Computed values

According to PBE+D3(BJ), a substitutional As impurity at the S site (As_{S}) (site 5 of 5) in Sn₃S₅Se in Cm, No. 8 (10% As doping) has a lattice constant a of 12.84 Å, a lattice constant b of 3.757 Å, a lattice constant c of 8.545 Å, a mean distance from the doped site to its 3 nearest neighbours of 2.707 Å and a change in volume per atom of -2.387 %. At the DFT (PBEsol) level, Mg3ZnO4 in P4/mmm shows a lattice constant a of 2.991 Å, a lattice constant c of 8.449 Å, a density of 4.443 g/cm³, a mean distance to the nearest neighbour of 2.103 Å and a shortest distance between two atoms of 2.095 Å. At the DFT (PBEsol) level, Ge substituting for Ga in GaP in P3m1 (1 in 18) shows a lattice constant a of 3.849 Å, a lattice constant c of 6.270 Å, a mean distance from the doped site to its 4 nearest neighbours of 2.377 Å and a change in volume per atom of 0.173 %. At the DFT (PBEsol) level, Hg substituting for Al (site 1 of 2) in Li9Al4 in P-1 (1 in 8) shows a lattice constant a of 4.463 Å, a lattice constant b of 5.331 Å, a lattice constant c of 9.538 Å, a mean distance from the doped site to its 14 nearest neighbours of 2.935 Å and a change in volume per atom of 0.330 %. According to DFT (PBEsol), Ge substituting for P (site 1 of 2) in GaAlP2 in Pmc21 (1 in 16) has a lattice constant a of 3.835 Å, a lattice constant b of 6.689 Å, a lattice constant c of 6.381 Å, a mean distance from the doped site to its 4 nearest neighbours of 2.419 Å and a change in volume per atom of 0.818 %. According to DFT (PBEsol), a substitutional Co impurity at the Li site (Co_{Li}) in lithium niobium oxide (LiNbO₃) in C2/m, No. 12 (site fraction 1/6) has a lattice constant a of 4.988 Å, a lattice constant b of 9.606 Å, a lattice constant c of 4.962 Å, a mean distance from the doped site to its 4 nearest neighbours of 2.124 Å and a change in volume per atom of -3.560 %. According to DFT (PBE), Ga substituting for Si in C54 TiSi2 in Fddd (25% Ga) has a lattice constant a of 4.878 Å, a lattice constant b of 8.368 Å, a lattice constant c of 8.694 Å, a mean distance from the doped site to its 10 nearest neighbours of 2.718 Å and a change in volume per atom of 4.370 %. According to DFT (PBEsol), O substituting for N in AlN in Fm-3m (1 in 16) has a lattice constant a of 4.076 Å, a mean distance from the doped site to its 6 nearest neighbours of 2.095 Å and a change in volume per atom of 2.007 %. According to DFT (PBE), titanium ruthenium oxide (TiRuO₄) in Cmmm, No. 65 has a lattice constant a of 6.547 Å, a lattice constant b of 6.661 Å and a lattice constant c of 2.969 Å. According to DFT (PBEsol), hafnium titanium nitride (HfTi₃N₄) in P4/mmm, No. 123 has a lattice constant a of 3.046 Å and a lattice constant c of 8.557 Å. According to DFT (PBE), Hf₂N₂S in P6₃/mmc, No. 194 has a lattice constant a of 3.591 Å and a lattice constant c of 12.79 Å. At the DFT (PBEsol) level, Ge₅SiC₂ in P3m1, No. 156 shows a lattice constant a of 3.587 Å, a lattice constant c of 12.03 Å, a density of 5.145 g/cm³, a mean distance to the nearest neighbour of 2.132 Å and a shortest distance between two atoms of 1.990 Å. According to PBE+D3(BJ), a substitutional Tl impurity at the Sr site (Tl_{Sr}) in SrSnNCl in R3m, No. 160 (14.3% Tl doping) has a lattice constant a of 3.665 Å, a lattice constant c of 22.75 Å, a mean distance from the doped site to its 6 nearest neighbours of 2.876 Å and a change in volume per atom of -1.030 %. According to r2SCAN meta-GGA, Al₂NP in P3m1, No. 156 has a lattice constant a of 3.463 Å, a lattice constant c of 5.755 Å, a density of 2.749 g/cm³, a mean distance to the nearest neighbour of 2.022 Å and a shortest distance between two atoms of 1.893 Å. At the DFT (PBEsol) level, S substituting for As (site 2 of 2) in KNaMg2As2 in Pmm2 (under -1.5% of biaxial strain in the (100) plane, 1 in 8) shows a lattice constant a of 4.387 Å, a lattice constant b of 4.513 Å, a lattice constant c of 7.353 Å, a mean distance from the doped site to its 4 nearest neighbours of 2.573 Å and a change in volume per atom of 0.608 %. At the DFT (PBEsol) level, a substitutional Ga impurity at the Ge site (Ga_{Ge}) in GeSiO₄ in P-42₁m, No. 113 (site fraction 1/4) shows a lattice constant a of 4.317 Å, a lattice constant c of 5.608 Å, a mean distance from the doped site to its 6 nearest neighbours of 1.938 Å and a change in volume per atom of 1.033 %. According to r2SCAN meta-GGA, P substituting for Sn in GeSi2C2Sn in I-4m2 (1 in 5) has a lattice constant a of 3.473 Å, a lattice constant c of 14.84 Å, a mean distance from the doped site to its 4 nearest neighbours of 1.860 Å and a change in volume per atom of -3.429 %. According to DFT (PBEsol), ruthenium zinc germanide (Ru₂ZnGe) in P4/mmm, No. 123 has a lattice constant a of 2.984 Å and a lattice constant c of 5.996 Å. According to DFT (PBE), Cd substituting for Ga in GaAlN2 in P3m1 (1 in 9) has a lattice constant a of 3.185 Å, a lattice constant c of 5.207 Å, a mean distance from the doped site to its 4 nearest neighbours of 2.191 Å and a change in volume per atom of 2.080 %. According to PBE+D3(BJ), WMoS₃Te in P3m1, No. 156 has a lattice constant a of 3.236 Å and a lattice constant c of 24.91 Å. At the DFT-LDA level, MgCdHgZnTe₄ in I-4, No. 82 shows a lattice constant a of 6.306 Å and a lattice constant c of 12.64 Å. According to DFT (PBE), CaAl2Si2 in P-3m1 has a lattice constant a of 4.155 Å, a lattice constant c of 7.081 Å, a density of 2.356 g/cm³, a mean distance to the nearest neighbour of 2.619 Å and a shortest distance between two atoms of 2.514 Å. As measured, it has a = 4.13, c = 7.145 Å (single crystal, single-crystal X-ray diffraction). At the DFT (PBEsol) level, RuNiAl3 in I4mm shows a lattice constant a of 3.056 Å, a lattice constant c of 13.95 Å, a density of 6.139 g/cm³, a mean distance to the nearest neighbour of 2.509 Å and a shortest distance between two atoms of 2.469 Å. According to DFT (PBEsol), a substitutional Cu impurity at the Fe site (Cu_{Fe}) in Co-Fe compound CoFe in R-3m, No. 166 (site fraction 1/16) has a lattice constant a of 2.491 Å, a lattice constant c of 12.08 Å, a mean distance from the doped site to its 12 nearest neighbours of 2.476 Å and a change in volume per atom of -0.192 %.